- GeSi3O8 (space group C2/m): DFT (PBEsol) lattice constant a 8.487 Å, lattice constant b 5.474 Å, lattice constant c 4.255 Å, β of the conventional cell 90.44 °
- Co2GeNiSi (11-20) surface (space group P3m1), 5.7 Å film: rSCAN work function 4.97 eV
- MnRhP4 (space group P2/m), (110) surface, 7.3 Å film: MACE-MPA-0 (machine-learned potential) surface energy 1.03 J/m2
- ordered CdS0.5Se0.5 (space group R-3m), Cl-on-S substitution, 14.3% Cl: PBE+D3 density of states within about 0.4 eV of the Fermi level 0.076 states/eV per atom
- Mg2O6SiTi (space group R3): MACE-MPA-0 (machine-learned potential) volume 9.6 Å³/atom
- hexagonal Ag2O (11-20) surface (space group P-3m1), 12.8 Å film: MACE-MPA-0 (machine-learned potential) surface energy 0.80 J/m2
- alpha-ThSi2-type LaSi2: PBE+D3(BJ) density of states within about 0.4 eV of the Fermi level 0.431 states/eV per atom
- HfN3Zr2 (10-10) surface (space group P-3m1), 11.1 Å film: rev-vdW-DF2 work function 4.11 eV
- LuNaO2 (001) surface (space group I41/amd), 5.0 Å film: DFT (PBE) calculated smallest direct gap 2.861 eV
- tetragonal NaTaO3 (space group P4/mbm): DFT-LDA energy of formation -3.06 eV/atom; vs experiment: NaTaO3 (orthorhombic perovskite, Pnma): formation enthalpy -1378 kJ/mol (powder, 298 K, oxide melt solution calorimetry with thermochemical cycle)
- Al6NbTi (space group C2/m), Ga-on-Al substitution (next to 8 Al, 1 Nb and 3 Ti), 1 in 18: TPSS density of states within about 0.4 eV of the Fermi level 0.314 states/eV per atom
- AgAu2Sn (11-20) surface (space group P-6m2), 6.2 Å film: DFT-LDA surface energy 0.89 J/m2
- MgSnAs2 (space group R3m), (11-20) surface, 6.4 Å film: DFT (PBEsol) surface energy 0.59 J/m2
- CoMn2Ni (110) surface (space group P4/mmm), 6.1 Å film: DFT (PBE) density of states within about 0.2 eV of the Fermi level 1.075 states/eV per atom, spin polarisation near the Fermi level 22.86 %, largest spin moment on one atom 3.548 μB
- CrNaSe2 (11-20) surface (space group R-3m), 3.7 Å film: DFT (PBEsol) work function 4.03 eV
- BCoFe (space group Pbcm): DFT (PBE) density of states within about 0.4 eV of the Fermi level 0.848 states/eV per atom, spin polarisation near the Fermi level -36.89 %, largest spin moment on one atom 2.042 μB